Within HSE06, Zr3TiSb4 [P-6m2] (P-6m2 order with 0% unlike pairs) is found to have an average DOS within approximately ±0.4 eV of the Fermi level of 0.429 states/eV per atom.
Within LDA, OsCo5Ga6 [Immm] is found to have an average DOS within approximately ±0.4 eV of the Fermi level of 0.506 states/eV per atom.
Ca2In [Pnma] was studied in PBEsol, where its average DOS within approximately ±0.4 eV of the Fermi level equals 0.795 states/eV per atom.
Within SG4, TaWNb2Si4Sb4 [I4mm] is found to have an average DOS within approximately ±0.4 eV of the Fermi level of 0.292 states/eV per atom.
Within PBEsol, CrRhPtPd [P4mm] (+3% biaxial strain in the (100) plane, other dimensions held) is found to have an average DOS within approximately ±0.4 eV of the Fermi level of 1.056 states/eV per atom, a largest on-site spin moment of 1.918 μ_B, a strain-induced change in total energy of 39.65 meV atom⁻¹ and an avg. in-plane stress (+ = tension) of 14.07 GPa.
Within PBEsol, ZrSeS [P-4m2] (on the lattice of TiSeS) is found to have an average DOS within approximately ±0.4 eV of the Fermi level of 0.192 states/eV per atom.
Within SCAN, Sc4AsTeSeS [Imma] (Imma order with 100% unlike pairs) is found to have an average DOS within approximately ±0.4 eV of the Fermi level of 0.445 states/eV per atom.
Hf5Ga3 [P63/mcm] (+0.8% biaxial strain in the (0001) plane) was studied in optB88-vdW, where its average DOS within approximately ±0.4 eV of the Fermi level equals 0.768 states/eV per atom.
Within r2SCAN, Co3Al5 [Cmmm] is found to have an average DOS within approximately ±0.4 eV of the Fermi level of 0.457 states/eV per atom.
Within r2SCAN+D3(BJ), ZrSeTe [P-1] is found to have an average DOS within approximately ±0.4 eV of the Fermi level of 0.161 states/eV per atom.
Ti2Nb2WRu3 [I4mm] was studied in LDA, where its average DOS within approximately ±0.4 eV of the Fermi level equals 0.644 states/eV per atom.
MnFe8Pt2Pd [Amm2] was studied in EV93 (remark: not the ground state; doubtful: the cells may differ in a second way, such as a distortion that only some of them made, so their differences needn't come from the stated change), where its average DOS within approximately ±0.4 eV of the Fermi level equals 0.919 states/eV per atom.
Within HSEsol, TiFe6Ge4Si2 [P6/mmm] (remark: doubtful: the run may have ended in a false, metastable or unconverged electronic or spin state) is found to have an average DOS within approximately ±0.4 eV of the Fermi level of 0.331 states/eV per atom and a largest on-site spin moment of 2.633 μ_B.
MnN [I4/mmm] (+1% biaxial strain in the (100) plane) was studied in LDA, where its average DOS within approximately ±0.4 eV of the Fermi level equals 0.729 states/eV per atom and its largest on-site spin moment equals 2.706 μ_B. Experimentally, unstrained MnN (theta-MnN, tetragonally distorted NaCl type, I4/mmm) has an ordered moment of 3.3 μB (for Mn, 300 K, neutron powder diffraction).
orthorhombic strontium molybdenum trioxide (-0.8% biaxial strain in the (001) plane) was studied in PBEsol, where its average DOS within approximately ±0.4 eV of the Fermi level equals 0.367 states/eV per atom, its strain-induced change in total energy equals 1.408 meV atom⁻¹ and its avg. in-plane stress (+ = tension) equals -2.280 GPa.
Cd7S5SeTe [R3m] (at 3 GPa) was studied in r2SCAN, where its average DOS within approximately ±0.4 eV of the Fermi level equals 0.088 states/eV per atom.